First-principles data

Zr$_2$Zn$_3$Al$_2$Sn (F222)
functional: SevenNet-l3i5 (machine-learned potential)
cell volume per atom: 18 Å^3/atom

(0001) Ca$_3$Mg$_4$ surface (P6$_3$/m), film thickness 13.6 Å
functional: DFT-LDA
workfunction: 3.3 eV

Ti3Co5 (Cmmm), W substituting for Ti (10-fold site), 1 in 12
functional: r2SCAN meta-GGA
remark: doubtful
ΔE$_{sub}$: 1.1 eV

(110) Ti$_3$In surface (Fm-3m), film thickness 9.3 Å
functional: PBEsol+SOC
remark: doubtful: the cells may differ in a second way, such as a distortion that only some of them made, so their differences needn't come from the stated change
net magnetization: 0.1 Bohr magnetons per atom

Mg$_2$ScPd$_3$ (P4/mmm), neutral Pd-on-Mg antisite defect, 24-atom cell, chemical potentials of the pure elements
functional: HSE06 hybrid DFT
remark: doubtful: it includes the strain energy of another functional's geometry
E$_{form}$: 0.4 eV

(001) CaMgGe surface (Pnma), film thickness 8.3 Å
functional: DFT (PBEsol)
E$_{surf}$: 0.9 J/m²

NbReS$_2$Te$_2$ (Imm2), neutral vacancy on the Te sublattice (next to 2 Nb and 1 Re), 36-atom cell, chemical potentials of the pure elements
functional: HSE06 hybrid DFT
remark: doubtful: it includes the strain energy of another functional's geometry
E$_{form}$: 1.5 eV

(100) SrMgPt$_2$Zn surface (I-4m2), film thickness 8.3 Å
functional: DFT-LDA
DOS within ~0.2 eV of E$_F$: 0.489 states/eV per atom

MgAlGaO$_4$ (Cm)
functional: r2SCAN meta-GGA
crystal density: 4.483 g/cc
average nearest-neighbor distance ⟨d$_{NN}$⟩: 1.896 Å
unit-cell parameter a: 10.04 Å
unit-cell parameter b: 5.762 Å
c-axis length: 5.790 Å
β angle of the conventional unit cell: 125.1 degrees

Cd2HgZn2S5 (Cm), neutral Zn vacancy (site 2 of 2), 30-atom cell
functional: r2SCAN+rVV10
remark: doubtful: the moment doesn't fit the electron count, so bands are partly filled on this k-mesh
total spin moment m$_s$ of the cell: 0.897 μB
max. atomic spin moment m$_s$: 0.126 μB

(010) Na$_2$Cu$_2$CrTe$_4$ surface (C2/m), film thickness 4.0 Å
functional: HSE06 hybrid DFT
workfunction: 5.5 eV

CdSnO3 (Pnma), Se substituting for O (3-fold site), 8.33% Se
functional: HSE06 hybrid DFT
theoretical largest energy gap near the Fermi level: 1.445 eV
theoretical ε(lowest unoccupied) − ε(highest occupied): 1.445 eV
expt.: undoped CdSnO3 (Pnma): band gap = 3.0 eV (powder)

CaMg3 (P63/mmc), (10-10) surface, 11.7 Å film
functional: r2SCAN+D4
remark: doubtful
DOS within ~0.2 eV of E$_F$: 0.587 states/eV per atom

Pb2CdO2Cl2 (C2/m), sheet, 1 layer
functional: rev-vdW-DF2
ionisation energy: 6.2 eV

Cs6GaBAs4 (C2)
functional: PBEsol+D3(BJ)
cell volume per atom: 38 Å^3/atom

ordered CdS$_{0.5}$Te$_{0.5}$ (R3m), neutral interstitial Cu, 48 atoms/cell
functional: HSE06 hybrid DFT
theoretical largest energy gap near the Fermi level: 0.728 eV
theoretical ε(lowest unoccupied) − ε(highest occupied): 0.000 eV

K$_3$Ba$_6$BiSb$_2$O$_3$ (C2/m)
functional: r2SCAN meta-GGA
m$_e$*: 0.17 m_0

ScAlGe (P4/nmm), Sc-site Hf, 1 out of 8
functional: r2SCAN meta-GGA
unit-cell parameter a: 3.860 Å
c-axis length: 7.206 Å
doped-site bond distance d$_{avg}$, averaged over the 9 nearest neighbours: 2.885 Å
relative variation of the volume per atom: -0.162 %

KHS (Pmc21), (110) surface, 4.1 Å film
functional: HSE06 hybrid DFT
theoretical minimum direct energy gap: 3.854 eV

HfTa$_5$C$_6$ (C2/m), Ta-site Ti (site 3 of 3), 1 out of 15
functional: HSE06 hybrid DFT
DOS within ~0.4 eV of E$_F$: 0.223 states/eV per atom

Cd$_2$Zn$_4$SeTe$_5$ (P1), Zn-site Sb (site 1 of 4), 1 out of 8
functional: r2SCAN+D4+SOC
ΔE$_{sub}$: 2.5 eV

SrLa$_2$Bi$_9$ (P4/mmm), neutral La interstitial, 24 atoms/cell
functional: r2SCAN meta-GGA
maximum host-atom displacement Δr$_{max}$: 2.666 Å

TiMo3Se7Te (P1), S substituting for Se (site 3 of 7), 1 in 14
functional: r2SCAN+rVV10+SOC
remark: doubtful: it includes the strain energy of another functional's geometry
ΔE$_{sub}$: -0.4 eV

HfZr$_2$S$_3$Se$_3$ (R3), sheet, N = 2 layers
functional: r2SCAN+D3(BJ)
theoretical electronic band gap: 1.0 eV